[DFT (PBEsol)] WMoRu6 (space group P-6m2), neutral W-on-Ru antisite (site 2 of 2), 24-atom cell: average outward displacement of the defect's nearest neighbors = 0.019 Å, largest host-atom relaxation distance = 0.098 Å
[rigid-ion Morse (force field)] anatase TiO2 (space group I41/amd): C44 = 74.15 GPa, isotropic Poisson ratio (VRH) = 0.315, polycrystalline longitudinal elastic wave velocity v_l = 8.745 km/s, isotropic aggregate V_S = 4.549 km/s, Debye temperature (elastic) = 673.2 K [measured: TiO2 (P42/mnm): Poisson's ratio 0.276 (Hill average of measured elastic constants); TiO2 (phase not stated): transverse speed of sound 5.13 km/s (298 K); TiO2 (rutile, P42/mnm): longitudinal speed of sound 9400 m/s (average value), Debye temperature 752 K (350 to 700 K, calorimetric, average from high-temperature heat capacity, heat capacity Debye fit)]